Calculated properties

r2SCAN meta-GGA gives ScNbGe4 (scandium niobium germanide) (F222) (remark: doubtful: it includes the strain energy of another functional's geometry) an E_form of -0.38 eV per atom. DFT (PBE) gives ordered Mg0.8Cd0.2S (R3m) a hole effective mass m_h* harmonically averaged over directions of 0.638 m_e. MACE-MPA-0+D3(BJ) (machine-learned potential) gives MgSnO2 (magnesium tin oxide) (Pmm2) (Pmm2-type order, 75% pairs of dissimilar atoms) (remark: doubtful: it relaxed to a cell whose proportions differ from the given one's by over 8%) an E_form of -1.95 eV per atom. DFT (PBEsol) gives MgCuF4 (magnesium copper fluoride) (Cmmm) a magnetic moment per atom of 0.17 μ_B/atom. DFT (PBE) gives an isolated sheet of ordered Hf0.75Zr0.25Se2 a calculated band gap of 0.57 eV. DFT (PBE) predicts that an isolated sheet of bismuth(III) sulfide (at the lattice parameters of Bi2Se3) has a frequency of the lowest Γ-point optical mode (negative values denote imaginary frequencies) of 36.13 cm⁻¹. r2SCAN meta-GGA gives Ba3ZrTi2O9 (P4mm) (-1% uniaxial strain along [001]) an atomic volume of 13.5 Å^3/atom. DFT (PBEsol) predicts that CdZn2Te3 (C222) has an E_form of -0.28 eV per atom. HSE06 hybrid DFT predicts that a sheet of AgI has a calculated band gap of 3.21 eV. DFT (PBEsol) gives NiCoC2O6 (R-3) an average DOS within approximately ±0.2 eV of the Fermi level of 0.424 states/eV per atom, a DOS spin polarization near E_F of -98.99 % and a largest single-site spin moment (m_max) of 2.521 μB. In experiments on BP (F-43m), the band gap is 2.0 eV (adamantine, 300 K). DFT-LDA gives zinc-blende BP (F-43m) a calculated band gap of 1.20 eV. PBEsol+U gives Mn2Ta2O7 (manganese tantalum oxide) (Fd-3m) (spin-polarized, FM) an atomic volume of 12.2 Å^3/atom. r2SCAN meta-GGA predicts that As2 Nb1 O10 Ta1 (Pm) has an atomic volume of 12.5 Å^3/atom. DFT (PBE) predicts that RuCoNiSi6 (ruthenium cobalt nickel silicide) (P3m1) has an average DOS within approximately ±0.2 eV of the Fermi level of 0.364 states/eV per atom. DFT (PBEsol) gives Ba2TiPbO6 (barium titanium lead oxide) (Amm2) a calculated minimum direct band gap of 1.236 eV. When LaPt2 (Fd-3m) is measured, the volume is 19.63 Å³/atom (diffraction). r2SCAN meta-GGA gives C15 LaPt2 an atomic volume of 20.0 Å^3/atom. In the lab, NbRh (Pmma) shows a volume of 15.25 Å³/atom (diffraction). DFT (PBEsol) gives intermetallic NbRh (Pmma) an atomic volume of 15.4 Å^3/atom. DFT (PBEsol) gives sodium chromite (C2/m) ((001) biaxial strain, ε = -1.5%) a first-shell Na bond distance (max.) of 2.326 Å and a relative change in the (001) interplanar spacing of 0.937 %. When NaCl (Fm-3m) is measured, the highest zone-centre phonon is 164 cm⁻¹ (film, far-infrared transmission). PET-OMAD-S (machine-learned potential) predicts that table salt (remark: without LO-TO splitting) has an ω_max(Γ) of 166 cm⁻¹. HSE06 hybrid DFT predicts that an isolated sheet of lead monoxide (at the lattice parameters of SnO) has an ionization energy of 5.47 eV. PET-OMat-S (machine-learned potential) gives BaCrSb2 (barium chromium antimonide) (I4/mmm) (uniaxially strained by -0.8% along [001]) an atomic volume of 31.1 Å^3/atom. DFT (PBEsol) predicts that cubic perovskite rubidium zinc fluoride has a Poisson's ratio (Hill) of 0.293, a polycrystalline longitudinal sound velocity of 5.092 km s⁻¹, an aggregate shear-wave velocity V_S of 2.753 km s⁻¹ and a Debye temperature Θ_D from the average sound velocity of 381.0 K. Stillinger-Weber (force field) gives ordered Cd0.5Zn0.5Te (P-4m2) an atomic volume of 31.1 Å^3/atom. DFT (PBEsol) predicts that Ge1 Mg1 O5 Ti1 (Amm2) ((010) biaxial strain, ε = -1.2%) has a calculated band gap of 2.70 eV.